Relaxed structures from a DFT study of Mn on Ti's site in PbTiO3 (P4mm)

They can include metastable forms and reference structures, such as a clean host or a free molecule. Learned potentials proposed many of the starting structures, and made any amorphous part.

A periodic cell (MnO36Pb12Ti11, charge +3), relaxed in r2SCAN with forces of up to 0.17 eV/Å left:
60
Lattice="7.6846 -3.8423 4.4826 3.8423 7.6846 -4.4826 -3.8423 7.6846 4.4826" pbc="T T T"
Pb 3.826 7.68 -4.395
O 3.878 5.806 -2.799
Ti 5.766 5.724 -2.341
O 1.933 1.914 -0.61
O 1.975 5.735 -0.566
O 5.758 5.75 -0.585
O 1.93 9.608 -0.573
Pb 3.853 3.842 0.086
Pb 7.69 3.846 0.125
Pb -0.026 3.852 0.082
Pb -0.016 7.694 0.08
Pb 3.823 7.664 0.122
Pb -0.012 11.511 0.09
Pb 3.822 11.544 0.122
Pb 7.707 7.655 0.154
O 1.922 0.17 1.648
O 3.692 1.919 1.65
O 1.923 3.683 1.62
O 5.725 0.017 1.679
O 0.146 1.923 1.676
O 7.687 1.934 1.732
O 5.719 3.822 1.689
O 9.644 3.865 1.701
O 0.012 5.715 1.67
O 3.815 5.726 1.67
O 7.684 5.753 1.723
O 1.932 7.672 1.708
O 5.739 7.688 1.708
O 0.017 9.595 1.676
O 3.846 9.605 1.697
O 1.93 11.542 1.711
Mn 1.928 1.928 2.041
Ti 5.82 1.917 2.137
Ti 1.904 5.805 2.126
Ti 9.642 1.915 2.152
Ti 5.732 5.761 2.151
Ti 9.575 5.757 2.161
Ti 1.919 9.606 2.155
Ti 5.756 9.61 2.212
O 1.957 1.944 3.645
O 5.789 -1.909 3.908
O 5.775 1.887 3.892
O 5.722 5.744 3.906
O -1.896 5.805 3.904
O 1.892 5.778 3.88
O 1.875 9.61 3.921
O 5.786 9.64 3.97
Pb 3.864 3.87 4.614
Pb 0.021 7.673 4.565
Pb 3.847 7.671 4.594
O 5.752 3.826 6.14
O 3.828 5.758 6.143
O 5.778 -0.022 6.157
O 3.821 1.902 6.17
O 1.903 3.835 6.176
O -0.018 5.792 6.15
O 5.777 7.699 6.172
Ti 5.762 1.931 6.624
Ti 1.923 5.762 6.623
Ti 5.775 5.77 6.615

A periodic cell (MnO36Pb12Ti11, charge +1, atomic moments summing to 1.9 μB), relaxed in r2SCAN with forces of up to 0.14 eV/Å left:
60
Lattice="7.6846 -3.8423 4.4826 3.8423 7.6846 -4.4826 -3.8423 7.6846 4.4826" pbc="T T T"
Pb 3.874 7.669 -4.39
O 3.857 5.756 -2.794
Ti 5.767 5.777 -2.32
O 1.928 1.915 -0.59
O 1.946 5.767 -0.596
O 5.777 5.774 -0.562
O 1.958 9.615 -0.619
Pb 7.676 3.848 0.111
Pb 0.025 3.86 0.08
Pb 3.816 3.859 0.089
Pb 0.009 7.69 0.104
Pb 3.826 7.679 0.123
Pb 7.687 7.676 0.112
Pb 0.016 11.52 0.118
Pb 3.831 11.532 0.129
O 0.128 1.921 1.639
O 3.711 1.923 1.642
O 1.92 0.031 1.709
O 5.725 0.01 1.69
O 7.671 1.933 1.714
O 1.917 3.81 1.702
O 5.723 3.838 1.68
O 9.638 3.856 1.674
O 0.001 5.764 1.668
O 3.832 5.768 1.679
O 7.694 5.758 1.704
O 1.922 7.681 1.697
O 5.76 7.694 1.69
O 0.007 9.598 1.684
O 3.857 9.601 1.701
O 1.926 11.528 1.704
Mn 1.923 1.922 2.026
Ti 5.773 1.923 2.123
Ti 9.621 1.924 2.123
Ti 5.747 5.765 2.139
Ti 9.608 5.763 2.113
Ti 1.912 5.75 2.151
Ti 1.927 9.603 2.166
Ti 5.765 9.603 2.205
O 1.926 1.918 3.693
O 5.771 -1.912 3.909
O 5.74 1.922 3.875
O -1.905 5.764 3.885
O 1.916 5.758 3.908
O 5.739 5.754 3.896
O 1.911 9.606 3.925
O 5.77 9.607 3.961
Pb 3.844 3.86 4.595
Pb -0.017 7.665 4.575
Pb 3.831 7.674 4.597
O 5.789 -0.011 6.139
O 3.829 1.903 6.171
O 1.921 3.825 6.181
O 5.75 3.838 6.157
O -0.004 5.752 6.171
O 3.831 5.763 6.166
O 5.757 7.685 6.175
Ti 5.761 1.919 6.607
Ti 1.917 5.76 6.632
Ti 5.769 5.764 6.617

A periodic cell (MnO36Pb12Ti11, charge -1, atomic moments summing to 3.8 μB), relaxed in r2SCAN with forces of up to 0.15 eV/Å left:
60
Lattice="7.6846 -3.8423 4.4826 3.8423 7.6846 -4.4826 -3.8423 7.6846 4.4826" pbc="T T T"
Pb 3.859 7.702 -4.365
O 3.846 5.76 -2.812
Ti 5.778 5.761 -2.346
O 1.926 1.915 -0.672
O 1.921 5.716 -0.603
O 5.772 5.771 -0.584
O 1.945 9.61 -0.594
Pb 0.018 3.817 0.127
Pb 3.806 3.826 0.131
Pb 7.695 3.848 0.104
Pb 0.016 7.675 0.094
Pb 3.924 7.766 0.069
Pb 7.604 7.762 0.068
Pb 0.013 11.549 0.084
Pb 3.913 11.455 0.07
O 0 9.605 1.636
O 1.915 0.01 1.73
O 5.759 0.007 1.675
O 0.013 1.916 1.723
O 3.822 1.918 1.742
O 7.682 1.917 1.673
O 1.916 3.828 1.731
O 5.761 3.834 1.681
O 9.603 3.839 1.678
O 0.011 5.762 1.666
O 3.847 5.754 1.69
O 7.686 5.751 1.689
O 1.914 7.687 1.685
O 5.761 7.664 1.712
O 3.819 9.604 1.716
O 1.913 11.527 1.689
Mn 1.915 1.918 2.09
Ti 5.747 1.918 2.134
Ti 9.608 1.912 2.12
Ti 1.937 5.767 2.133
Ti 5.769 5.751 2.145
Ti 9.611 5.778 2.127
Ti 1.9 9.609 2.138
Ti 5.763 9.611 2.087
O 5.803 -1.921 3.905
O 5.76 1.913 3.894
O -1.904 5.803 3.898
O 1.923 5.757 3.893
O 5.782 5.766 3.903
O 1.884 9.608 3.902
O 5.761 9.609 3.86
O 1.923 1.919 4.136
Pb 3.744 3.75 4.527
Pb -0.039 7.702 4.611
Pb 3.837 7.695 4.562
O 5.77 3.83 6.13
O 3.828 5.772 6.134
O 5.763 7.69 6.113
O 5.77 0.006 6.181
O 3.863 1.918 6.192
O 1.917 3.863 6.191
O 0.006 5.768 6.182
Ti 5.745 5.746 6.538
Ti 5.78 1.926 6.618
Ti 1.925 5.777 6.625

A periodic cell (MnO36Pb12Ti11, charge -3), relaxed in r2SCAN with forces of up to 0.14 eV/Å left:
60
Lattice="7.6846 -3.8423 4.4826 3.8423 7.6846 -4.4826 -3.8423 7.6846 4.4826" pbc="T T T"
Pb 3.845 7.678 -4.296
O 3.815 5.725 -2.763
Ti 5.769 5.748 -2.349
O 1.878 5.747 -0.55
O 5.773 5.751 -0.562
O 1.89 9.626 -0.573
O 1.9 1.895 -0.417
Pb 3.98 7.857 -0.057
Pb 3.892 11.436 0.02
Pb 7.678 3.848 0.13
Pb -0.034 7.699 0.149
Pb -0.015 3.837 0.175
Pb 3.814 3.856 0.156
Pb 0 11.483 0.153
O 7.666 5.759 1.643
O 5.77 7.706 1.628
O 1.911 -0.079 1.736
O 5.761 -0.037 1.709
O 7.687 1.887 1.679
O 5.772 3.844 1.685
O 9.573 3.815 1.706
O 1.929 3.903 1.73
O -0.021 5.77 1.694
O 3.861 5.777 1.673
O 1.898 7.709 1.656
O -0.023 9.606 1.744
O 3.848 9.597 1.653
O 1.913 11.489 1.676
O -0.07 1.911 1.75
Mn 1.916 1.913 1.772
O 3.891 1.912 1.75
Ti 5.735 1.909 2.134
Ti 1.943 5.771 2.103
Ti 5.769 5.776 2.103
Ti 9.596 5.78 2.117
Ti 1.913 9.581 2.144
Ti 5.764 9.601 2.13
Ti 9.579 1.898 2.169
O 5.75 -1.978 3.915
O 1.947 1.927 3.865
O 5.761 1.928 3.926
O -1.952 5.741 3.906
O 1.941 5.779 3.9
O 5.795 5.812 3.864
O 1.947 9.57 3.912
O 5.769 9.578 3.889
Pb 3.613 3.627 4.369
Pb 3.734 0.096 4.464
Pb 3.845 7.61 4.63
Pb -0.013 7.656 4.644
O 3.827 1.93 6.129
O 1.917 3.823 6.13
O 5.74 0.021 6.173
O 0.012 5.726 6.168
O 5.747 7.65 6.233
O 5.777 3.851 6.258
O 3.843 5.76 6.257
Ti 5.743 1.929 6.62
Ti 1.93 5.734 6.635
Ti 5.724 5.722 6.735

A periodic cell (MnO36Pb12Ti11, charge -3, atomic moments summing to 3.9 μB), relaxed in r2SCAN:
60
Lattice="7.6846 -3.8423 4.4826 3.8423 7.6846 -4.4826 -3.8423 7.6846 4.4826" pbc="T T T"
Pb 3.881 7.725 -4.349
O 3.837 5.744 -2.83
Ti 5.772 5.75 -2.356
O 1.936 1.932 -0.668
O 1.921 5.77 -0.624
O 5.772 5.78 -0.581
O 1.942 9.597 -0.589
Pb 7.697 3.836 0.073
Pb 0.006 7.664 0.091
Pb 3.891 7.72 0.098
Pb 7.63 7.733 0.095
Pb 3.89 11.484 0.096
Pb -0.008 11.56 0.064
Pb 0.046 3.788 0.154
Pb 3.786 3.793 0.157
O 1.914 -0.083 1.644
O -0.083 1.912 1.64
O 7.691 1.916 1.639
O -0.003 9.605 1.625
O 1.912 11.52 1.647
O 5.781 0.009 1.674
O 3.92 1.922 1.668
O 5.785 3.84 1.681
O 9.581 3.834 1.655
O 1.919 3.924 1.659
O 0.008 5.78 1.673
O 3.85 5.771 1.692
O 7.674 5.754 1.661
O 5.767 7.65 1.724
O 1.915 7.691 1.65
O 3.81 9.602 1.71
Ti 5.767 1.921 2.139
Ti 9.606 1.917 2.096
Ti 5.769 5.75 2.146
Ti 1.928 5.775 2.143
Ti 9.596 5.771 2.117
Ti 1.903 9.61 2.114
Ti 5.763 9.61 2.059
Mn 1.909 1.913 2.283
O 5.754 -1.901 3.903
O 5.761 1.928 3.914
O -1.894 5.75 3.902
O 5.78 5.75 3.916
O 1.929 5.75 3.918
O 1.919 9.607 3.884
O 5.744 9.59 3.863
O 1.939 1.925 4.293
Pb 3.766 3.767 4.57
Pb -0.057 7.734 4.639
Pb 3.84 7.712 4.551
O 5.769 3.836 6.141
O 3.839 5.769 6.136
O 5.759 7.692 6.103
O 5.755 0.007 6.175
O 3.875 1.921 6.218
O 1.922 3.876 6.213
O 0.009 5.752 6.171
Ti 5.756 5.757 6.533
Ti 5.778 1.923 6.618
Ti 1.927 5.78 6.619

A periodic cell (MnO36Pb12Ti11, charge -2, atomic moments summing to 4.8 μB), relaxed in r2SCAN with forces of up to 0.16 eV/Å left:
60
Lattice="7.6846 -3.8423 4.4826 3.8423 7.6846 -4.4826 -3.8423 7.6846 4.4826" pbc="T T T"
Pb 3.874 7.716 -4.345
O 3.83 5.732 -2.821
Ti 5.769 5.753 -2.349
O 1.93 1.927 -0.667
O 1.91 5.759 -0.624
O 5.771 5.777 -0.579
O 1.948 9.602 -0.586
Pb 0.041 3.805 0.15
Pb 7.693 3.845 0.083
Pb 0.012 7.664 0.084
Pb 3.911 7.739 0.08
Pb 7.623 7.743 0.086
Pb 3.898 11.477 0.081
Pb 0.001 11.554 0.067
Pb 3.794 3.811 0.152
O -0.09 1.913 1.647
O 7.691 1.906 1.636
O -0.006 9.603 1.632
O 1.915 -0.094 1.655
O 5.783 -0.003 1.678
O 3.93 1.923 1.669
O 5.791 3.845 1.686
O 9.575 3.831 1.665
O 1.918 3.936 1.663
O 0.002 5.791 1.675
O 3.858 5.778 1.7
O 7.674 5.762 1.663
O 1.915 7.699 1.654
O 5.77 7.662 1.728
O 3.818 9.603 1.718
O 1.912 11.512 1.651
Ti 5.764 1.919 2.142
Ti 9.603 1.918 2.104
Ti 1.935 5.776 2.145
Ti 5.771 5.75 2.146
Ti 9.602 5.775 2.124
Ti 1.902 9.608 2.119
Ti 5.768 9.611 2.07
Mn 1.914 1.917 2.267
O 5.758 -1.909 3.895
O 5.76 1.924 3.912
O -1.897 5.757 3.892
O 1.928 5.755 3.914
O 5.784 5.751 3.908
O 1.914 9.606 3.878
O 5.755 9.598 3.856
O 1.922 1.916 4.274
Pb 3.767 3.767 4.557
Pb -0.054 7.721 4.634
Pb 3.836 7.696 4.551
O 5.764 3.84 6.139
O 3.836 5.761 6.138
O 5.753 7.682 6.108
O 5.75 0.015 6.178
O 3.87 1.928 6.207
O 1.925 3.867 6.207
O 0.011 5.739 6.178
Ti 5.75 5.755 6.543
Ti 5.783 1.923 6.618
Ti 1.92 5.78 6.62

A periodic cell (MnO36Pb12Ti11, atomic moments summing to 2.9 μB), relaxed in r2SCAN with forces of up to 0.28 eV/Å left:
60
Lattice="7.6846 -3.8423 4.4826 3.8423 7.6846 -4.4826 -3.8423 7.6846 4.4826" pbc="T T T"
Pb 3.842 7.684 -4.368
O 3.846 5.762 -2.787
Ti 5.773 5.771 -2.345
O 1.924 5.763 -0.577
O 5.783 5.777 -0.589
O 1.933 9.616 -0.586
O 1.922 1.913 -0.549
Pb -0.007 3.844 0.105
Pb 3.842 3.847 0.097
Pb 7.68 3.852 0.119
Pb -0.001 7.684 0.113
Pb 3.868 7.714 0.068
Pb 7.646 7.717 0.066
Pb 0.007 11.522 0.122
Pb 3.868 11.497 0.072
O 1.922 0.031 1.687
O 5.754 -0.003 1.693
O 0.03 1.922 1.688
O 3.812 1.916 1.679
O 7.676 1.919 1.703
O 1.924 3.811 1.681
O 5.754 3.845 1.686
O 9.606 3.847 1.699
O 0.002 5.758 1.682
O 3.845 5.762 1.671
O 7.687 5.764 1.69
O 1.923 7.686 1.682
O 5.76 7.7 1.675
O -0.004 9.6 1.699
O 3.854 9.602 1.68
O 1.924 11.526 1.689
Mn 1.925 1.923 2.001
Ti 5.748 1.923 2.142
Ti 9.604 1.92 2.148
Ti 1.93 5.757 2.128
Ti 5.764 5.772 2.138
Ti 9.611 5.774 2.138
Ti 1.927 9.604 2.145
Ti 5.762 9.606 2.183
O 1.937 1.923 3.743
O 5.772 -1.933 3.904
O 5.743 1.93 3.898
O -1.922 5.762 3.897
O 1.939 5.752 3.885
O 5.762 5.775 3.893
O 1.927 9.601 3.903
O 5.762 9.598 3.937
Pb 3.811 3.814 4.551
Pb 0.003 7.676 4.581
Pb 3.84 7.673 4.603
O 5.763 0.005 6.165
O 3.828 1.918 6.163
O 1.918 3.829 6.164
O 5.758 3.844 6.174
O 0.003 5.758 6.161
O 3.842 5.756 6.18
O 5.758 7.677 6.19
Ti 5.76 1.922 6.621
Ti 1.922 5.757 6.629
Ti 5.758 5.754 6.645

A periodic cell (MnO36Pb12Ti11, charge +2, atomic moments summing to 1 μB), relaxed in r2SCAN with forces of up to 0.21 eV/Å left:
60
Lattice="7.6846 -3.8423 4.4826 3.8423 7.6846 -4.4826 -3.8423 7.6846 4.4826" pbc="T T T"
Pb 3.849 7.697 -4.404
O 3.87 5.792 -2.803
Ti 5.763 5.754 -2.337
O 1.931 1.916 -0.625
O 1.972 5.764 -0.579
O 5.769 5.777 -0.585
O 1.945 9.61 -0.579
Pb 0.005 3.835 0.073
Pb 3.842 3.82 0.084
Pb 7.686 3.847 0.11
Pb -0.008 7.682 0.083
Pb 3.825 7.653 0.127
Pb 7.707 7.664 0.139
Pb -0.007 11.523 0.092
Pb 3.827 11.551 0.133
O 5.732 0.017 1.683
O 1.922 0.133 1.675
O 0.114 1.921 1.686
O 3.718 1.921 1.684
O 7.679 1.933 1.727
O 1.92 3.71 1.664
O 5.733 3.832 1.687
O 9.63 3.861 1.692
O 0.015 5.727 1.668
O 3.823 5.735 1.666
O 7.69 5.763 1.714
O 1.934 7.666 1.708
O 5.743 7.688 1.702
O 0.018 9.596 1.668
O 3.848 9.601 1.692
O 1.935 11.546 1.707
Mn 1.922 1.922 2.071
Ti 5.796 1.922 2.15
Ti 9.631 1.926 2.138
Ti 1.908 5.776 2.135
Ti 5.743 5.758 2.145
Ti 9.601 5.757 2.154
Ti 1.924 9.605 2.151
Ti 5.758 9.606 2.209
O 1.918 1.926 3.693
O 5.763 -1.9 3.901
O 5.757 1.911 3.899
O 5.729 5.743 3.902
O -1.891 5.763 3.895
O 1.907 5.751 3.885
O 1.899 9.607 3.91
O 5.761 9.615 3.962
Pb 3.858 3.863 4.61
Pb 0 7.702 4.559
Pb 3.834 7.679 4.593
O 5.774 -0.018 6.148
O 5.756 3.828 6.14
O -0.017 5.783 6.143
O 3.828 5.756 6.15
O 3.826 1.905 6.182
O 1.903 3.834 6.179
O 5.77 7.698 6.165
Ti 5.768 1.918 6.615
Ti 1.916 5.769 6.623
Ti 5.776 5.772 6.595

A periodic cell (MnO69Pb23Ti22, charge +1, atomic moments summing to 2 μB), relaxed in r2SCAN:
115
Lattice="-11.5269 3.8423 0 0 -11.5269 4.4826 -3.8423 7.6846 8.9651" pbc="T T T"
Pb -11.528 3.843 0.097
O -3.839 -1.914 1.68
O -9.611 0.008 1.688
O -5.766 0.008 1.679
O -1.911 0.005 1.67
O -11.524 1.927 1.675
O -7.692 1.927 1.677
O -3.835 1.928 1.69
O -9.61 3.878 1.679
Ti -9.609 -1.916 2.137
Ti -5.763 -1.918 2.125
Ti -1.922 -1.917 2.131
Ti -9.61 1.942 2.136
Ti -5.767 1.926 2.133
Ti -1.912 1.924 2.128
O -9.609 5.779 3.726
O -9.614 -5.773 3.901
O -5.772 -5.772 3.896
O -1.931 -5.762 3.892
O -9.614 -1.925 3.896
O -5.756 -1.913 3.885
O -1.923 -1.913 3.889
O -9.61 1.944 3.892
O -5.775 1.933 3.89
O -1.908 1.922 3.884
Pb -7.688 -7.684 4.58
Pb -3.845 -7.685 4.584
Pb -11.532 -3.846 4.574
Pb -7.684 -3.842 4.57
Pb -3.843 -3.839 4.583
Pb -11.529 0.005 4.586
Pb -7.685 0.004 4.581
Pb -3.84 0.001 4.582
Pb -3.842 3.847 4.577
Pb -11.509 3.868 4.565
Pb -7.707 3.869 4.563
O -5.774 -7.684 6.144
O -1.913 -7.686 6.146
O -11.491 -5.761 6.147
O -7.725 -5.764 6.145
O -9.607 -3.877 6.147
O -5.772 -3.843 6.142
O -11.526 -1.923 6.15
O -7.69 -1.924 6.149
O -5.771 0.004 6.148
O -11.526 1.932 6.148
O -7.691 1.933 6.14
O -13.449 3.85 6.146
O -9.608 3.862 6.146
O -5.772 3.851 6.138
O -13.443 7.68 6.142
O -3.851 -5.766 6.165
O -1.921 -3.84 6.154
O -3.843 -1.918 6.152
O -9.608 -0.002 6.157
O -3.845 1.929 6.154
O -11.517 5.765 6.16
O -7.699 5.767 6.154
Mn -9.608 -5.759 6.469
Ti -5.774 -5.761 6.599
Ti -1.92 -5.765 6.605
Ti -9.608 -1.937 6.599
Ti -5.766 -1.918 6.6
Ti -1.917 -1.913 6.603
Ti -9.607 1.923 6.6
Ti -5.769 1.93 6.595
Ti -13.449 5.767 6.608
Ti -5.768 5.763 6.605
Ti -9.608 5.765 6.653
O -5.78 -5.763 8.356
O -13.437 -1.931 8.363
O -9.61 -1.946 8.357
O -5.766 -1.928 8.358
O -13.445 1.928 8.364
O -9.605 1.924 8.359
O -5.777 1.927 8.356
O -13.454 5.765 8.368
O -9.605 5.765 8.41
O -5.771 5.753 8.364
O -13.442 9.596 8.36
Pb -11.504 -3.863 9.042
Pb -7.71 -3.864 9.037
Pb -3.849 -3.84 9.064
Pb -11.529 -0.003 9.063
Pb -7.683 -0.001 9.063
Pb -3.843 0.006 9.069
Pb -11.534 3.84 9.074
Pb -7.678 3.838 9.073
Pb -3.841 3.847 9.07
Pb -11.539 7.694 9.079
Pb -7.683 7.693 9.073
O -3.842 -5.765 10.634
O -9.608 -3.86 10.622
O -5.766 -3.848 10.621
O -11.523 -1.928 10.624
O -7.689 -1.93 10.627
O -3.843 -1.926 10.636
O -13.445 -0.001 10.632
O -9.606 -0.003 10.634
O -5.767 -0.004 10.634
O -11.53 1.921 10.649
O -7.686 1.918 10.642
O -3.846 1.919 10.642
O -13.454 3.839 10.643
O -9.605 3.839 10.649
O -5.764 3.842 10.643
O -11.532 5.765 10.651
Ti -13.445 -1.927 11.082
Ti -9.607 -1.925 11.084
Ti -5.771 -1.928 11.084
Ti -13.451 1.919 11.099
Ti -9.607 1.922 11.1
Ti -5.767 1.922 11.1
O -9.605 -1.937 12.843
O -5.762 -1.933 12.845

A periodic cell (MnO69Pb23Ti22, charge -1, atomic moments summing to 3.8 μB), relaxed in r2SCAN with forces of up to 0.15 eV/Å left:
115
Lattice="-11.5269 3.8423 0 0 -11.5269 4.4826 -3.8423 7.6846 8.9651" pbc="T T T"
Pb -11.508 3.863 0.13
O -3.842 -1.922 1.676
O -9.605 0.002 1.688
O -5.765 -0.001 1.675
O -1.924 0.001 1.686
O -11.523 1.92 1.688
O -7.686 1.919 1.685
O -3.838 1.919 1.682
O -9.607 3.848 1.73
Ti -9.609 -1.924 2.126
Ti -5.765 -1.922 2.127
Ti -1.92 -1.922 2.132
Ti -9.603 1.93 2.147
Ti -5.76 1.921 2.134
Ti -1.912 1.921 2.143
O -9.61 -5.766 3.836
O -5.783 -5.765 3.885
O -1.924 -5.77 3.892
O -9.607 -1.946 3.886
O -5.768 -1.926 3.883
O -1.931 -1.935 3.888
O -9.605 1.927 3.906
O -5.759 1.909 3.888
O -1.911 1.921 3.903
O -9.604 5.767 4.142
Pb -7.713 -7.665 4.611
Pb -3.847 -7.686 4.59
Pb -11.51 -3.865 4.611
Pb -7.71 -3.864 4.607
Pb -3.849 -3.843 4.586
Pb -11.529 0.007 4.592
Pb -7.682 0.006 4.59
Pb -3.833 -0.002 4.585
Pb -3.844 3.847 4.59
Pb -11.441 3.929 4.552
Pb -7.769 3.932 4.552
O -5.766 -7.683 6.167
O -1.924 -7.688 6.162
O -11.522 -5.764 6.21
O -7.696 -5.764 6.21
O -3.85 -5.765 6.161
O -9.607 -3.851 6.202
O -5.764 -3.844 6.162
O -1.923 -3.842 6.152
O -11.528 -1.924 6.164
O -7.685 -1.925 6.16
O -3.842 -1.924 6.152
O -9.607 -0.012 6.162
O -5.763 -0.001 6.151
O -11.523 1.912 6.168
O -7.689 1.913 6.162
O -3.849 1.919 6.151
O -13.455 3.846 6.169
O -9.607 3.826 6.198
O -5.758 3.849 6.167
O -11.545 5.764 6.198
O -7.667 5.767 6.199
O -13.455 7.684 6.169
Mn -9.61 -5.763 6.575
Ti -5.781 -5.763 6.62
Ti -1.926 -5.762 6.614
Ti -9.605 -1.934 6.618
Ti -5.762 -1.918 6.612
Ti -1.909 -1.909 6.605
Ti -9.603 1.911 6.622
Ti -5.777 1.935 6.603
Ti -13.46 5.768 6.621
Ti -9.604 5.766 6.584
Ti -5.752 5.767 6.626
O -5.777 -5.763 8.38
O -13.455 -1.915 8.367
O -9.603 -1.934 8.378
O -5.76 -1.909 8.366
O -13.445 1.927 8.364
O -9.601 1.909 8.382
O -5.77 1.928 8.362
O -13.466 5.771 8.382
O -9.606 5.766 8.358
O -5.745 5.764 8.387
O -13.446 9.617 8.369
Pb -11.447 -3.921 9.034
Pb -7.779 -3.93 9.03
Pb -11.518 3.855 9.046
Pb -3.861 -3.843 9.058
Pb -11.527 -0.014 9.059
Pb -7.682 -0.01 9.07
Pb -3.853 0.005 9.053
Pb -7.688 3.849 9.057
Pb -3.841 3.848 9.072
Pb -11.523 7.684 9.062
Pb -7.688 7.679 9.061
O -3.837 -5.759 10.634
O -5.757 -3.844 10.65
O -11.524 -1.912 10.649
O -3.85 -1.917 10.616
O -13.45 -0.002 10.615
O -9.607 0.005 10.64
O -5.763 0.001 10.639
O -11.525 1.926 10.617
O -7.686 1.926 10.646
O -3.847 1.921 10.644
O -13.449 3.849 10.615
O -9.607 3.842 10.636
O -5.764 3.841 10.643
O -11.529 5.764 10.639
O -9.607 -3.822 10.682
O -7.689 -1.911 10.659
Ti -13.451 1.922 11.048
Ti -13.438 -1.927 11.089
Ti -9.608 -1.91 11.114
Ti -5.775 -1.933 11.092
Ti -9.611 1.922 11.089
Ti -5.766 1.919 11.1
O -9.61 -1.907 12.875
O -5.753 -1.928 12.853

A periodic cell (MnO69Pb23Ti22, charge -2, atomic moments summing to 4.7 μB), relaxed in r2SCAN with forces of up to 0.16 eV/Å left:
115
Lattice="-11.5269 3.8423 0 0 -11.5269 4.4826 -3.8423 7.6846 8.9651" pbc="T T T"
Pb -11.485 3.884 0.173
O -3.844 -1.94 1.675
O -9.6 -0.014 1.661
O -5.751 -0.01 1.675
O -1.945 -0.016 1.703
O -11.533 1.888 1.709
O -7.668 1.889 1.701
O -3.848 1.907 1.668
O -9.602 3.749 1.681
Ti -9.607 -1.918 2.121
Ti -5.762 -1.923 2.128
Ti -1.919 -1.924 2.142
Ti -5.756 1.921 2.142
Ti -9.598 1.914 2.156
Ti -1.926 1.92 2.157
O -9.603 -5.758 3.839
O -5.747 -5.758 3.877
O -1.93 -5.756 3.894
O -9.604 -1.902 3.875
O -5.757 -1.915 3.885
O -1.932 -1.932 3.9
O -9.6 1.931 3.927
O -5.748 1.908 3.9
O -1.909 1.918 3.929
O -9.6 5.766 4.31
Pb -3.845 -7.683 4.601
Pb -3.853 -3.84 4.594
Pb -11.528 0.005 4.592
Pb -7.685 0.005 4.589
Pb -3.827 0.004 4.585
Pb -3.841 3.848 4.585
Pb -11.465 3.905 4.585
Pb -7.741 3.907 4.585
Pb -7.728 -7.64 4.656
Pb -11.487 -3.883 4.654
Pb -7.73 -3.881 4.652
O -9.607 0.006 6.148
O -5.737 -7.69 6.194
O -1.948 -7.673 6.188
O -11.618 -5.765 6.161
O -7.593 -5.757 6.165
O -3.836 -5.747 6.152
O -5.739 -3.823 6.186
O -1.931 -3.831 6.164
O -9.607 -3.749 6.159
O -11.541 -1.89 6.183
O -7.672 -1.888 6.183
O -3.838 -1.904 6.161
O -5.751 0.008 6.156
O -11.527 1.918 6.177
O -7.684 1.916 6.17
O -3.848 1.925 6.157
O -13.451 3.848 6.174
O -9.603 3.812 6.223
O -5.752 3.848 6.173
O -11.555 5.765 6.226
O -7.649 5.767 6.228
O -13.452 7.684 6.164
Ti -5.761 -5.758 6.642
Ti -1.926 -5.758 6.626
Ti -9.605 -1.916 6.636
Ti -5.761 -1.913 6.623
Ti -1.916 -1.911 6.616
Ti -9.604 1.906 6.628
Ti -5.772 1.931 6.608
Ti -13.462 5.768 6.626
Ti -9.601 5.766 6.556
Ti -5.742 5.767 6.637
Mn -9.608 -5.763 6.781
O -9.603 5.757 8.346
O -5.771 -5.758 8.414
O -13.46 -1.907 8.384
O -9.606 -1.93 8.407
O -5.754 -1.903 8.381
O -13.449 1.925 8.376
O -9.603 1.897 8.389
O -5.765 1.919 8.367
O -13.471 5.765 8.387
O -5.742 5.753 8.396
O -13.444 9.584 8.364
Pb -11.507 3.863 9.046
Pb -11.468 -3.899 9.067
Pb -7.749 -3.905 9.067
Pb -3.863 -3.844 9.069
Pb -11.523 -0.015 9.068
Pb -7.685 -0.012 9.07
Pb -3.851 0.007 9.068
Pb -7.693 3.856 9.052
Pb -3.841 3.854 9.079
Pb -11.509 7.683 9.058
Pb -7.685 7.671 9.061
O -3.832 -5.761 10.64
O -3.847 -1.914 10.629
O -13.448 0 10.628
O -9.605 0.008 10.643
O -5.767 0.003 10.642
O -11.523 1.926 10.624
O -7.685 1.921 10.635
O -3.849 1.921 10.646
O -13.446 3.849 10.619
O -9.606 3.842 10.63
O -5.775 3.835 10.644
O -11.522 5.761 10.634
O -9.604 -3.809 10.711
O -5.756 -3.842 10.657
O -11.522 -1.913 10.653
O -7.688 -1.911 10.654
Ti -13.436 -1.926 11.092
Ti -9.605 -1.902 11.123
Ti -5.773 -1.926 11.095
Ti -13.447 1.926 11.052
Ti -9.605 1.925 11.088
Ti -5.767 1.922 11.104
O -5.782 -1.923 12.848
O -9.602 -1.906 12.881
